## Ag2ZnCl4 [I-42m, tetragonal]
r²SCAN+rVV10 results
energy of formation: -0.94 eV per atom

## KLiHfSe3 [Cmcm, orthorhombic]
HSE results
calculated least direct gap: 2.00 eV

## KCuAu2S2 [P21/m, monoclinic]
GGA-PBEsol results
net moment: 0.00 μB per atom

## LiH [P-6m2]
r²SCAN results
volume: 8.3 Å³ per atom
experimental value: LiH (Fm-3m): volume 8.45 Å³/atom (diffraction)

## InSeBr [Pmmn, orthorhombic]
r²SCAN+rVV10 results
holes' distance to the next band at their edge: 0.75 eV
electrons' least distance to the next band, among the states near their edge: 0.00 eV
holes' least distance to the next band, among the states near their edge: 0.66 eV
mean electron mass within the layers: 0.48 mₑ

## LiPtO2 [Pmmm, orthorhombic]
r²SCAN results
density: 8.64 g/cm³
energy above competing phases: 124 meV/atom
cohesive energy: 4.38 eV/atom
states at Fermi level: 0.33 per eV per atom

## RbTl3(TeO3)2 [P63/m, hexagonal]
r²SCAN+rVV10 results
energy of formation: -1.18 eV per atom

## Ti4CuP [P4/mcc, tetragonal]
r²SCAN results
density: 5.30 g/cm³
energy above competing phases: 137 meV/atom
cohesive energy: 4.86 eV/atom
states at Fermi level: 0.94 per eV per atom